Simulation summary

1. vacancy-ordered double perovskite Rb2SnCl6 (space group Fm-3m): PBEsol lattice constant a 10.09 Å, density 3.249 g/cm³, mean distance to the nearest neighbour 2.694 Å; vs experiment: a = 10.12 Å (K2PtCl6 type (J11))
2. Hf2Ta3C5 (space group R-3m): r²SCAN volume 11.6 Å³/atom
3. Cs2O6IBr (space group Cm), -3% biaxial strain in the (001) plane: PBEsol energy relative to the unstrained cell 4.500 meV/atom, mean in-plane stress, positive in tension -1.152 GPa
4. In4GaP5 (space group Imm2), -1.2% uniaxial strain along [001]: PBEsol mean electron effective mass 0.06 m_e
5. NbVN2 (space group Pmm2): PET-OMat-S (machine-learned potential) (remark: without LO-TO splitting) highest zone-center phonon frequency 653 cm-1
6. PdNi3Ge2Si2 (space group Pm), -1% uniaxial strain along [100]: PET-OMat-S (machine-learned potential) energy relative to the unstrained cell 0.382 meV/atom, uniaxial stress, positive in tension -0.889 GPa
7. NiB (space group Pnma): PBE volume 8.1 Å³/atom; vs experiment: NiB (Cmcm): volume = 8.02 Å³/atom (diffraction)
8. MgAl (space group R-3m), -1% uniaxial strain along [1-100]: PBE volume 19.7 Å³/atom
9. Pd2Ni6Ge7Si (space group Pm), -1% biaxial strain in the (001) plane: r²SCAN longest distance from Ni to its first shell of neighbours 2.869 Å, strain normal to the (001) plane 1.119 %
10. WSn2S3Se3 (space group P3m1): LDA volume 21.3 Å³/atom
11. CoCl2, sheet: PBE+U net magnetic moment 1.00 μB/atom
12. Ga2PSb (space group P-4m2): LDA lowest optical phonon at the zone centre (negative if imaginary) 62.77 cm⁻¹